{"compound": "Pb6CdTe7", "space_group": "I4/mmm", "method": "LDA", "calculated minimum direct band gap [eV]": 0.774}
{"compound": "Na2InAlSe4", "space_group": "I-4", "method": "HSE06", "calculated bandgap energy [eV]": 2.9}
{"compound": "BaHOBr", "space_group": "P63mc", "method": "HSE06", "volume [Å^3/atom]": 24}
{"compound": "tin dioxide (SnO2)", "space_group": "Pbca", "system": "under biaxial strain of +1.5% in the (001) plane, other dimensions fixed", "method": "HSE06", "remark": "doubtful: two programs disagree under PBEsol", "longest O bond length in the first coordination shell [angstrom]": 2.574}
{"compound": "Sc4La3BiO12", "space_group": "P1", "method": "PBEsol", "directional harmonic mean hole mass ⟨1/mh*⟩⁻¹ [m_e]": 3.294, "Voigt–Reuss–Hill shear modulus [GPa]": 70.70, "VRH Young's modulus [GPa]": 179.7, "largest normal-mode wavenumber at the simulation cell's Brillouin-zone center [cm^-1]": 683.2, "alloy formation enthalpy from the Cc parent compounds ScBiO3 and ScLaO3 [meV per atom]": 5.822, "νH": 0.271}
{"compound": "D019 WCo3", "space_group": "P63/mmc", "system": "under biaxial strain of -1% in the (0001) plane", "method": "PET-OMat-S (machine-learned potential)", "total energy per atom referenced to zero strain [meV per atom]": 3.983, "mean in-plane stress σ∥ (positive = tensile) [GPa]": -5.691}
{"compound": "Ti7In", "space_group": "Fm-3m", "method": "PBEsol", "bulk modulus B [GPa]": 117}
{"compound": "Al2In3NAs4", "space_group": "Cm", "method": "r2SCAN", "density ρ [g/cm³]": 5.142, "average nearest-neighbor distance [angstrom]": 2.311, "lattice parameter a [angstrom]": 20.84, "b lattice parameter [angstrom]": 4.039, "cell parameter along the c axis [angstrom]": 5.650, "conventional unit cell angle β [°]": 104.8}
{"compound": "CsNaHgTe2", "space_group": "I-4m2", "method": "PBEsol", "volume [Å^3/atom]": 35}
{"compound": "TiNb2Mn3", "space_group": "P4/mmm", "system": "+0.5% uniaxial strain along [100]", "method": "PBEsol", "density of states within about 0.2 eV of the Fermi energy [states/eV per atom]": 0.722, "electron spin polarization in an energy window around EF [%]": -11.99, "largest local spin magnetic moment μ_spin [μ_B]": 0.154, "total energy per atom referenced to zero strain [meV per atom]": 0.368, "tension-positive uniaxial stress [GPa]": 1.766}
{"compound": "AgCuVSO3", "space_group": "P1", "method": "MACE-MPA-0 (machine-learned potential)", "Voigt–Reuss–Hill shear modulus [GPa]": 11.30, "VRH Young's modulus [GPa]": 30.13, "νH": 0.333, "longitudinal sound velocity vl (polycrystalline) [km s⁻¹]": 3.318, "transverse sound velocity vt of the polycrystalline aggregate [km s⁻¹]": 1.660, "Debye temperature ΘD from the average sound velocity [K]": 213.6}
{"compound": "Co3CuAl2", "space_group": "P4mm", "system": "under biaxial strain of +3% in the (001) plane", "method": "MACE-MPA-0 (machine-learned potential)", "softest optical mode frequency at q = 0 (negative if unstable) [cm^-1]": 120.0}
{"compound": "KInS2", "space_group": "R3m", "method": "PBEsol", "volume [Å^3/atom]": 24, "experimental value": "KInS2 (C2/c): volume = 27.91 Å³/atom (diffraction)"}
{"compound": "Ti4Ta4SiGe3", "space_group": "Amm2", "method": "PBEsol", "softest optical mode frequency at q = 0 (negative if unstable) [cm^-1]": -47.16}
{"compound": "orthorhombic copper germanium selenide", "system": "under biaxial strain of +1% in the (001) plane", "method": "PET-MAD-S 1.6 (machine-learned potential)", "remark": "without LO-TO splitting", "maximum zone-center phonon frequency (no LO-TO splitting) [cm^-1]": 258}
{"compound": "GeS2", "space_group": "P3121", "system": "+1.5% biaxial strain in the (0001) plane, other dimensions held", "method": "HSE06", "average nearest-neighbor distance [angstrom]": 2.231, "shortest Ge–neighbor distance in the first coordination shell [angstrom]": 2.231, "longest Ge bond length in the first coordination shell [angstrom]": 2.245}
{"compound": "MAX-phase Hf2SnN", "method": "r2SCAN", "ρab (phonon-limited, 300 K) [micro-ohm cm]": 14.10, "phonon contribution to the c-axis resistivity at 300 K [micro-ohm cm]": 41.14, "λep": 0.529, "mean free path of electrons at 300 K [nm]": 6.857}
{"compound": "MgSc2HfO6", "space_group": "R-3", "method": "r2SCAN-L", "directional harmonic mean hole mass ⟨1/mh*⟩⁻¹ [m_e]": 2.987}
{"compound": "CaMgIn2", "space_group": "Fm-3m", "method": "SevenNet-l3i5 (machine-learned potential)", "remark": "without LO-TO splitting", "maximum zone-center phonon frequency (no LO-TO splitting) [cm^-1]": 164}
{"compound": "LaRuBiO6", "space_group": "P312", "method": "r2SCAN+rVV10", "volume [Å^3/atom]": 15}
{"compound": "LiTlZrF6", "space_group": "P312", "system": "under biaxial strain of -3% in the (0001) plane", "method": "AM05", "volume [Å^3/atom]": 17}
{"compound": "PtAl3", "space_group": "P-3m1", "system": "lattice fixed to that of CuAl3", "method": "revTPSS", "density of states within about 0.2 eV of the Fermi energy [states/eV per atom]": 0.384, "mean magnitude of the group velocity on the Fermi surface [10⁵ m/s]": 7.796}
{"compound": "BiGaO2S", "space_group": "P4mm", "method": "LDA", "calculated minimum direct band gap [eV]": 2.065}
{"compound": "YRhTe", "space_group": "F-43m", "system": "under biaxial strain of -2.4% in the (111) plane", "method": "r2SCAN0", "calculated bandgap energy [eV]": 1.6}